Calculated properties

Measurements on ZnP2 (P41212) find a volume of 19.99 Å³/atom (diffraction).
Task: estimate the r²SCAN result for ZnP2 (Pna21).
Answer: volume 20 Å³/atom

Q: What does WC give for hexagonal Mg3PdAl3SnGe (#174)?
A: The volume is 19 Å³/atom.

Task: estimate the PBEsol result for YNi2Al2 (I4/mmm).
Answer: volume 16 Å³/atom

Task: estimate the PBEsol result for tetragonal Tl2CdGeS4 (#121).
Answer: volume 24 Å³/atom

Q: What does PET-OMat-S (machine-learned potential) give for MnCoNi2 (I4/mmm)?
A: The volume is 11 Å³/atom.

Q: What does MACE-MPA-0 (machine-learned potential) give for Ba2Cd2SeS3O16 (P1)?
A: The volume is 15 Å³/atom.

Task: estimate the HSE06 result for tetragonal SrWO4 (#141).
Answer: volume 17 Å³/atom

Task: estimate the LAK result for tetragonal CsCdBrCl2 (#123).
Answer: volume 32 Å³/atom

Task: estimate the HSE06 result for wurtzite MgSe (P63mc).
Answer: volume 26 Å³/atom

Task: estimate the SevenNet-0 (machine-learned potential) result for monoclinic Rb2CaZn2Se3S (#8).
Answer: volume 28 Å³/atom

Q: What does PET-OMAD-S (machine-learned potential) give for monoclinic ordered MgAl1.5In0.5Te4 (#6)?
A: The volume is 32 Å³/atom.

Q: What does HSE06 give for tetragonal Ca3ZnTa4N4O8 (#111)?
A: The volume is 12 Å³/atom.